Computed values

| Formula | Space group | Case | Theory | Remark | Result | measured |
|---|---|---|---|---|---|---|
| Sc3Co4Al | I4/mmm | - | DFT-r2SCAN | - | maximum local magnetic moment 1.10 Bohr magnetons; magnetisation μ_0M 0.00 T; Fermi-level spin polarization magnitude 0.00 %; lowest energy among non-FM spin configurations, referenced to FM -64 meV per magnetic atom | - |
| (010) BaCuInS₃ surface | Pmn2₁, orthorhombic | - | r2SCAN+rVV10 | - | E_surf 0.37 J/m² | - |
| ZnGe2I6 | P-3m1 | Ga on Ge's site | the study of a defect (r2SCAN+rVV10, against HSE06's band edges) | - | dopant formation energy at mid-gap 0.79 eV | - |
| Zn₂Ga₂S₅ | P1, triclinic | - | DFT-r2SCAN | - | formation energy -0.88 eV atom⁻¹ | - |
| (101) Re₂O₇ surface | P2₁/m, monoclinic | - | DFT-r2SCAN | - | E_surf 0.06 J/m² | - |
| SiO₂ | P3₁21, trigonal | - | r2SCAN+rVV10 | - | formation energy -3.06 eV atom⁻¹ | formation enthalpy -910.9 kJ/mol (298 K, Kubaschewski thermochemical tables) |
| (120) Ag₃PSe₄ surface | Pmn2₁, orthorhombic | - | DFT-r2SCAN | perhaps lowered by a distortion | E_surf 0.19 J/m² | - |
| LiCu2Se2 | P-421m | slab: large | DFT-r2SCAN | +0.79 eV on another face | atomic hydrogen adsorption energy minus CO adsorption energy from the r²SCAN meta-GGA 1.13 eV | - |